Simulation summary

r2SCAN0 run on pyrochlore KOs₂O₆ (remark: in its own antiferromagnetic order) finished: net magnetic moment μ = 0.0 μB/atom
vdW-DF2 run on B2 caesium bromide finished: volume per atom = 43 Å3/atom
r2SCAN0 run on tungsten tetraboride in P6₃/mmc, No. 194 finished: ΔH_f = -0.2 eV atom⁻¹
BLYP run on CsCuZrS3 in Cmcm finished: calculated band-gap energy = 0.7 eV [experimental value: band gap 1.42 eV (diffuse reflectance)]
LAK run on rhombohedral praseodymium orthoaluminate finished: elastic modulus C33 = 431 GPa, elastic modulus C44 = 128 GPa, elastic modulus C66 = 131 GPa
PBE+D3 run on CaZn₂P₂ in P3̄m1, No. 164 finished: ΔH_f = -0.7 eV atom⁻¹
r2SCAN+rVV10 run on rock-salt NaBr in Fm-3m finished: high-frequency dielectric constant ε_∞ = 2.75 [experimental value: electronic permittivity 2.6]
OFR2 run on spinel CdCr2Se4 in Fd-3m finished: volume per atom = 22 Å3/atom [experimental value: volume 22.07 Å³/atom (diffraction)]
revPBE run on TlCl in Pm-3m finished: lattice parameter a = 4.003 Å [experimental value: a = 3.84 Å]
DFT-PBEsol run on Ca3Fe2Si3O12 in Ia-3d finished: B_0 = 147 GPa [experimental value: bulk modulus 159 GPa (andradite (garnet), single crystal, single-crystal X-ray diffraction)]
HSE06+D3 run on GdVO4 in I41/amd finished: calculated E_g^dir = 4.65 eV
SCAN run on rock-salt KBr in Fm-3m finished: ΔH_f = -2.0 eV atom⁻¹ [experimental value: formation enthalpy -94.12 kcal/mol, or -2.041 eV/atom (NaCl type, 298 K)]